Computed values

We ran DFT-r2SCAN on a two-dimensional crystal of ordered In₀.₅Ga₀.₅S (+0.5% in-plane biaxial strain) and found that its mean electron mass is 0.23 m_e.
When Mo₅W (C2/m) is calculated with DFT-r2SCAN, the volume is 15.7 Å³/atom.
When Hf3GeO8 (P-43m) is calculated with DFT-PBE, the mean electron mass is 1.45 m_e.
When S₄Se₂Sn₃ (Cm) is calculated with PBE+D3(BJ) (remark: doubtful), the hole mass (harmonic mean over directions) is 0.776 m_e.
We ran DFT-r2SCAN on TlSe (thallium monoselenide) (P6₃/mmc) and found that its density of states within about 0.2 eV of the Fermi level is 0.504 states/eV per atom and its mean Fermi velocity is 5.713 10⁵ m/s.
We ran revPBE on Ag₂BaS₄Sn (I222) and found that its mean electron mass is 0.35 m_e.
When a two-dimensional crystal of SnCl₂ (tin dichloride) is calculated with HSE06@PBE, the computed smallest direct gap is 4.085 eV.
When Ga8SnGeO16 (P-1) is calculated with DFT-PBEsol, the hole mass (harmonic mean over directions) is 3.077 m_e.
We ran SCAN on As₅In₆P (P3m1) (remark: doubtful: it includes the strain energy of another functional's geometry) and found that its energy of formation is -0.32 eV/atom.
Measurements on PbO (P4/nmm) find a volume of 19.83 Å³/atom (295 K, diffraction). When PbO (plumbous oxide) (P4/nmm) is calculated with DFT (LDA), the volume is 18.8 Å³/atom.
We ran DFT-r2SCAN on Ba₂NbO₆Sc (P4/mmm) ((001) in-plane biaxial strain of +1.6%) and found that its volume is 14.4 Å³/atom.
We ran HSE06@PBE on MgS₃ (P4̄2₁m) and found that its computed band gap is 2.71 eV.
We ran DFT-PBE on MoO₆Sr₂Ti (I4/m) and found that its volume is 12.5 Å³/atom.
When ordered PbHf₀.₅Ti₀.₅O₃ (Fm3̄m) is calculated with DFT-PBEsol, the hole mass (harmonic mean over directions) is 0.437 m_e.
When CsPbF₃ (caesium lead fluoride) (Amm2) is calculated with DFT (LDA) (remark: doubtful: it includes the strain energy of another functional's geometry), the energy relative to the Pm-3m structure is -9.57 meV/atom.
We ran DFT-PBEsol on ordered In₀.₅Al₀.₅As₀.₅Sb₀.₅ (P3m1) ([112̄0] axis strained by +1%, remaining dimensions unchanged) and found that its mean distance to the nearest neighbour is 2.615 Å, its shortest distance from Al to its first shell of neighbours is 2.573 Å and its longest distance from Al to its first shell of neighbours is 2.672 Å.
When Al₂As₂Mg (R3̄m) is calculated with DFT-r2SCAN (remark: doubtful: the gap is so narrow that the bands may be crossed or inverted), the computed smallest direct gap is 1.859 eV.
We ran PET-MAD-S 1.6 (machine-learned potential) on Ge₂PbSe₃ (P3̄m1) and found that its elastic constant C44 is 48.09 GPa, its Poisson's ratio (Hill average) is 0.257, its longitudinal speed of sound in a polycrystal is 3.865 km/s, its transverse speed of sound in a polycrystal is 2.211 km/s and its elastic Debye temperature is 250.9 K.
When N₂Se₂VW (P4/mmm) ((001) in-plane biaxial strain of -3%) is calculated with r2SCAN+rVV10 (remark: doubtful: the average over energy may be far from the value at the Fermi level itself, and can even change the other way), the density of states within about 0.2 eV of the Fermi level is 0.488 states/eV per atom and the spin polarisation near the Fermi level is 24.62 %.
When wurtzite SiGe (P63mc) (-2.4% biaxial strain in the (0001) plane) is calculated with GFN1-xTB (tight binding), the volume is 22.4 Å³/atom.
We ran SCAN on Pb2Si3C2Ge3 (R3m) (on the lattice of Sn2Si3C2Ge3) and found that its density of states within about 0.2 eV of the Fermi level is 0.184 states/eV per atom.
When K₂LiO₆Os₂ (R3̄) (-2.4% uniaxial deformation along [0001]) is calculated with DFT-PBE, the net moment is 0.09 μB/atom.
We ran DFT-PBEsol on ordered Zn₀.₅Cd₀.₅SnO₃ (R3) (under an applied pressure of 10 GPa) and found that its computed smallest direct gap is 1.504 eV.
We ran DFT-r2SCAN on Ge₂NbSi₂Ti (F222) and found that its volume is 15.1 Å³/atom.